Computed values

r²SCAN+U+rVV10 run on Ni(NH2SO3)2·4H2O (space group P-1) finished: mean atomic volume = 8.8 Å³/atom
r²SCAN+rVV10 run on orthorhombic AgBa₂Sb₃ (space group Fmmm, No. 69) finished: mean atomic volume = 34.1 Å³/atom
r²SCAN+rVV10 run on hexagonal InY₂CsS₄ (space group P6̄m2, No. 187) finished: mean atomic volume = 26.9 Å³/atom
DFT (r2SCAN) run on rhombohedral Li₆SeO₆ (space group R3̄, No. 148) finished: mean atomic volume = 8.8 Å³/atom
r²SCAN+rVV10 run on CH3N4NaO2 (space group P21/c) finished: mean atomic volume = 9.7 Å³/atom [measured: volume = 10.17 Å³/atom (298 K, diffraction)]
DFT (r2SCAN) run on triclinic CaPuO₈Se₂ (space group P1̄, No. 2) finished: mean atomic volume = 15.4 Å³/atom
r²SCAN+U run on monoclinic Mn₄FrO₈ (space group C2/m, No. 12) finished: mean atomic volume = 16.5 Å³/atom
DFT (r2SCAN) run on Li2Cd2TeO6 (space group C2/m) finished: mean atomic volume = 12.6 Å³/atom
DFT (r2SCAN) run on orthorhombic Sc₂Si₃ (space group Fdd2, No. 43) finished: mean atomic volume = 16.5 Å³/atom
DFT (r2SCAN) run on triclinic Ir₂Ni₅Mo₂ (space group P1̄, No. 2) finished: mean atomic volume = 12.5 Å³/atom
r²SCAN+U run on Ca8Mn6Ti2O23 (space group Pmm2) finished: mean atomic volume = 11.1 Å³/atom
DFT (r2SCAN) run on trigonal Cu₂Ni₂Ca₃As₄ (space group P3̄m1, No. 164) finished: mean atomic volume = 19.0 Å³/atom
DFT (r2SCAN) run on LaZn2In (space group Pmma) finished: mean atomic volume = 22.3 Å³/atom
DFT (r2SCAN) run on trigonal Pt₂PaLiP₂ (space group P3̄m1, No. 164) finished: mean atomic volume = 17.0 Å³/atom
r²SCAN+rVV10 run on monoclinic Ag₂IrSr₈ (space group C2/m, No. 12) finished: mean atomic volume = 43.3 Å³/atom
DFT (r2SCAN) run on tetragonal IrFe₂Mn (space group I4/mmm, No. 139) finished: mean atomic volume = 12.9 Å³/atom